Simulation summary

[GGA-PBE] Nb3CN2 (P-6m2): theoretical band gap = 0.00 eV
[GGA-PBE] ordered Hf0.5Ti0.5O2 (Pmc2_1): theoretical band gap = 2.83 eV; vs lab value: Hf0.5Ti0.5O2 (orthorhombic, Pbcn): optical gap 3.42 eV (film, annealed, indirect allowed transition, XPS Hf:Ti 0.38:0.62, optical absorption)
[GGA-PBE] L10 PdAu(110) slab, 12.0 Å film: theoretical band gap = 0.00 eV
[rSCAN] TaNbV2O10 (Pm): theoretical band gap = 1.39 eV
[r2SCAN meta-GGA] ordered Ga0.2Al0.8As(100) slab (I-4), 4.5 Å film: theoretical band gap = 0.19 eV
[PBE+D3] In2GaSe3 (Cm), sheet, 2 layers: theoretical band gap = 1.14 eV
[HSEsol] clinopyroxene magnesium metagermanate: theoretical band gap = 4.20 eV; vs lab value: MgGeO3 (Pbca): optical gap 5.68 eV (polycrystal, 295 K, diffuse reflectance)
[HSE06 hybrid DFT] Ge3SSeTe (Cm), (010) surface, 8.0 Å film: theoretical band gap = 1.44 eV
[r2SCAN+SOC] Ti2AgCu(110) slab (P4mm), 8.9 Å film: theoretical band gap = 0.00 eV
[GGA-PBE] NaCl-type cesium iodide(001) slab, 11.7 Å film: theoretical band gap = 4.12 eV; vs lab value: bulk CsI (Pm-3m): band gap 6.2 eV
[GGA-PBEsol] CaMg2Ni3H9 (P-3m1): theoretical band gap = 0.00 eV
[GLLB-SC] Hf2TiS3Se3 (Cm), sheet, 2 layers: theoretical band gap = 0.78 eV
[GGA-PBEsol] ordered HgS0.5Se0.5(11-20) slab (P3m1), 4.3 Å film: theoretical band gap = 1.47 eV
[rev-vdW-DF2] HfSTe (P3m1), ultrathin sheet, 3 layers: theoretical band gap = 0.00 eV
[GGA-PBE] wurtzite cadmium sulfide(11-20) slab (P6_3mc), 4.2 Å film: theoretical band gap = 2.33 eV; vs lab value: bulk CdS (P63mc): band gap 2.42 eV (bulk)
[HSE06@PBE] AlCl3 (C2/m), sheet, 2 layers: theoretical band gap = 6.88 eV
[GGA-PBE] L12 NiAu3: theoretical band gap = 0.00 eV
[GGA-PBE] LaYAl2O6 (P4/mmm): theoretical band gap = 3.13 eV
[GW (G0W0@PBEsol)] α-quartz germanium dioxide (P3_121): theoretical band gap = 5.72 eV; vs lab value: band gap 6.6 eV (hexagonal, quartz type)
[r2SCAN+D3(BJ)] InAlS3 (Cm), ultrathin sheet, 1 layer: theoretical band gap = 1.67 eV
[HSE06 hybrid DFT] ordered Hf0.5Zr0.5S2, ultrathin sheet: theoretical band gap = 2.02 eV
[HSEsol] Zr2SSe2Te, ultrathin sheet: theoretical band gap = 0.66 eV
[HSE06@PBE] GeSiN2O(100) slab (P2_1), 9.7 Å film: theoretical band gap = 4.24 eV
[GGA-PBEsol] YPt2Si2 (P4/nmm), (100) surface, 4.2 Å film: theoretical band gap = 0.00 eV; vs lab value: bulk YPt2Si2 (P4/nmm): band gap 0 eV (a metal, no gap)
[LDA (VWN)] VZn3(111) slab (Pm-3m), 4.3 Å film: theoretical band gap = 0.00 eV
[HSE06 hybrid DFT] α-titanium nitride bromide (Pmmn): theoretical band gap = 1.60 eV
[HSE06 hybrid DFT] diamond cubic silicon(111) slab (Fd-3m), 19.0 Å film, hydrogen-capped: theoretical band gap = 1.51 eV; vs lab value: Si (Fd-3m): band gap 1.14 eV (undoped)
[r2SCAN+D3(BJ)] TaWS4 (Pm), sheet, 2 layers: theoretical band gap = 0.00 eV
[PBE+D4] B2 potassium chloride(110) slab (Pm-3m), 16.3 Å film: theoretical band gap = 4.28 eV; vs lab value: bulk KCl (phase not stated): band gap 8.5 eV (77 K)
[GGA-PBEsol] iron (Fe) (Fm-3m), (110) face, 10.8 Å film (remark: doubtful): theoretical band gap = 0.00 eV; vs lab value: bulk Fe (Im-3m): band gap 0 eV (a metal, no gap)
[r2SCAN meta-GGA] AgCoAl(100) slab (I4mm), 8.7 Å film: theoretical band gap = 0.00 eV
[GGA-PBEsol] pilsenite (Bi4Te3): theoretical band gap = 0.00 eV